Simulation summary

zinc-blende indium bismuthide; MACE-MPA-0 (machine-learned potential); compression modulus 33 GPa
cubic rubidium sulfide; PBEsol; electron band mass 0.34 m0
Ba2LaTaO6 in R-3; PBE0@PBE; computed direct gap E_g,dir 6.379 eV
In₂GaAlSe₆ in No. 187, at 1 GPa; r2SCAN; computed E_gap 0.00 eV
NiAs-type nickel(II) telluride, -1.5% biaxial strain in the (0001) plane; LAK; V/N 19.0 Å³ per atom; vs experiment: unstrained NiTe (P63/mmc): volume 18.45 Å³/atom (diffraction)
TiGeSi4N8 in I-4; GFN1-xTB (tight binding); polycrystalline shear modulus in the Voigt-Reuss-Hill approximation 76.80 GPa; polycrystalline Young's modulus (Hill) 202.0 GPa; C11 253.1 GPa; C12 153.3 GPa; C13 143.3 GPa
Mn2PtPd in Pmmm, +3.6% uniaxial strain along [100], other dimensions held; PBE; maximum local spin moment 3.857 Bohr magnetons; vs experiment: unstrained Mn2PtPd (alloy, P4/mmm): ordered moment 4.09 μB (for Mn, 296 K, neutron powder diffraction)
ordered CdTe₀.₅Se₀.₅ in No. 8, +1.5% uniaxial strain along [010]; PBE; harmonic average of the effective mass of holes over crystal directions 0.150 m0; total energy per atom referenced to zero strain 0.824 meV atom⁻¹; longitudinal stress in uniaxial tension (+) or compression (−) 0.578 GPa
Ge₂SiN₄ in No. 9, -3% uniaxial strain along [010], other dimensions held; LDA (remark: doubtful); harmonic average of the effective mass of holes over crystal directions 1.297 m0
TaNbCN in No. 123, +2.4% biaxial strain in the (001) plane; MACE-MPA-0 (machine-learned potential); total energy per atom referenced to zero strain 27.21 meV atom⁻¹; half-trace of the in-plane stress tensor (compression negative) 15.51 GPa
ScFeRh in Imma, -3% biaxial strain in the (001) plane; PBE; V/N 15.0 Å³ per atom
VTaO4 in Cmmm; PBE; V/N 11.3 Å³ per atom
TaNbSi2C4 in P3m1, P3m1 order with 30% unlike pairs; r2SCAN; density of electronic states g(E) within roughly 0.4 eV on either side of the Fermi level 0.320 states/eV per atom
ZnO in F-43m, +3% biaxial strain in the (111) plane, other dimensions held; r2SCAN; electron band mass 0.17 m0; vs experiment: unstrained ZnO (wurtzite, P63mc): electron mass 0.24 m_e
ordered Hf₀.₅Zr₀.₅O₂ in No. 59, +1.6% uniaxial strain along [001]; PBE; a-axis lattice constant 3.600 Å; b 3.600 Å; lattice parameter c 10.68 Å; calculated density 8.008 g/cm^3; mean nearest-neighbor separation 2.065 Å; shortest center-to-vertex distance in the Zr coordination polyhedron 2.070 Å
Sr₃Ru₂SnO₉ in No. 123, -1% biaxial strain in the (110) plane; PBE (remark: doubtful); density of electronic states g(E) within roughly 0.4 eV on either side of the Fermi level 0.310 states/eV per atom